DFT results

SevenNet-l3i5 (machine-learned potential) run on Ga₃Os (P4₂/mnm) finished: volume = 18.4 Å³/atom
rVV10 run on Ge₂NBr (Pmn2₁) finished: volume = 20.2 Å³/atom
PET-OMat-S (machine-learned potential) run on InAlBi2 (R-3m) finished: volume = 29.0 Å³/atom
MACE-MPA-0 (machine-learned potential) run on Li₂RbI₃ (Immm) finished: volume = 36.8 Å³/atom
DFT-PBE run on delta′-dititanium nitride finished: volume = 12.7 Å³/atom; vs measured: volume = 12.58 Å³/atom (diffraction)
SevenNet-0 (machine-learned potential) run on Hf₂SrBaO₆ (I-42m) finished: volume = 14.4 Å³/atom
PET-OMat-S (machine-learned potential) run on InGaAl2P4 (P1) finished: volume = 22.2 Å³/atom
rigid-ion Morse (force field) run on monoclinic zirconia (P2₁/c) finished: volume = 11.8 Å³/atom; vs measured: volume = 11.88 Å³/atom (diffraction)